Within vdW-DF3-opt2, strontium iodide (space group P-3m1) is found to have a volume of 44.3 Å³ per atom. When SrI2 (Pbca) is measured, the volume is 41.18 Å³/atom (diffraction).

Pt3Cs2Se4 (space group Fmmm) was studied in HSEsol, where its volume equals 28.9 Å³ per atom.

TiLi2N2 (space group P-4m2) was studied in hybrid DFT (HSE06), where its volume equals 9.8 Å³ per atom.

K2FeIO6 (space group R-3m) was studied in r2SCAN+U, where its volume equals 13.4 Å³ per atom.

silicon carbide (space group Cmc21) was studied in DFT (PBE), where its volume equals 10.7 Å³ per atom. Experiment gives SiC (R3m) a volume of 10.36 Å³/atom (diffraction).

Within r2SCAN+rVV10, BaSr3SbI5 (space group P2/m) is found to have a volume of 45.2 Å³ per atom.

chromium(II) fluoride (space group C2/m) was studied in DFT (PBE), where its volume equals 13.6 Å³ per atom. When CrF2 (P21/c) is measured, the volume is 12.96 Å³/atom (diffraction).

VFeNaO4 (space group I-4) was studied in r2SCAN+rVV10, where its volume equals 13.6 Å³ per atom.

Within r2SCAN+rVV10, Ga2BaSiTe6 (space group P1) is found to have a volume of 33.2 Å³ per atom.

Within DFT (r2SCAN), TaMnCu2O6 (space group C2/m) is found to have a volume of 10.1 Å³ per atom.

Within DFT (r2SCAN), Re4As6S3 (space group R3m) is found to have a volume of 18.8 Å³ per atom.

(C4H6O2)(Br2) (space group P21/c) was studied in r2SCAN+D4, where its volume equals 14.6 Å³ per atom.